CoF₆Rb (space group R-3m)
functional: r²SCAN+rVV10
net spin moment: 0.2 μ_B/atom

Hg₂Pb₂S₅Zn (space group I-4m2)
functional: SCAN+rVV10
computed band gap E_g: 0.9 eV

Cd4S2SeTe (space group P3m1)
functional: r2SCAN meta-GGA
average electron effective mass: 0.11 m₀

AlGa₅N₃P₃ (space group P3m1)
functional: DFT-LDA
remark: doubtful: it includes the strain energy of another functional's geometry
enthalpy of formation: -0.4 eV per atom

Al₂BaO₄ (space group Ama2), -1% biaxial strain in the (001) plane
functional: r2SCAN meta-GGA
average volume per atom: 15 Å³/atom
lab value: unstrained Al2BaO4 (P6322): volume = 14.88 Å³/atom (diffraction)

Al₂MoNi (space group Fm-3m), +3% biaxial strain in the (001) plane
functional: DFT-LDA
average volume per atom: 13 Å³/atom

Cd₂Pt₂SSe₃ (space group R3m)
functional: r2SCAN meta-GGA
electronic density of states near the Fermi level (within about 0.2 eV): 0.344 states/eV per atom

Ba₂F₂Te₂Zn (space group P-4m2), +3.38% shear strain between [001] and [100]
functional: AK13
average high-frequency dielectric constant: 4.789
long-wavelength index of refraction (isotropic average): 2.188

SnTi₂ (space group P6₃/mmc), at 12 GPa
functional: DFT-LDA
remark: without LO-TO splitting
highest optical phonon frequency at Γ: 331 cm⁻¹

LiZn2ScSe4 (space group I-42m), at 1 GPa
functional: HSE06 hybrid DFT
computed band gap E_g: 3.2 eV

AlAs₄Ga₂In (space group Amm2)
functional: PBEsol+D3(BJ)
average volume per atom: 24 Å³/atom

CsRbThBaS4 (space group P2/m)
functional: mBEEF
computed band gap E_g: 2.9 eV

AsLaO₆Pt (space group P312)
functional: MACE-MPA-0 (machine-learned potential)
elastic constant C44: 50.56 GPa
VRH Poisson's ratio: 0.331
longitudinal sound velocity v_l (polycrystalline): 5.577 km s⁻¹
transverse wave speed c_T in a polycrystalline solid: 2.806 km s⁻¹
elastic Debye temperature θ_D: 395.5 K

C₂PSTi₄ (space group P-6m2)
functional: DFT (PBEsol)
bulk modulus: 198 GPa

Mg₃O₄Zn (space group C2/m), +0.8% biaxial strain in the (010) plane
functional: DFT (PBEsol)
strain energy per atom: 1.095 meV per atom
average of the two in-plane principal stresses (tension taken as positive): 2.829 GPa

GaRh3 (space group I4/mmm)
functional: PET-OMAD-S (machine-learned potential)
enthalpy of formation: -0.4 eV per atom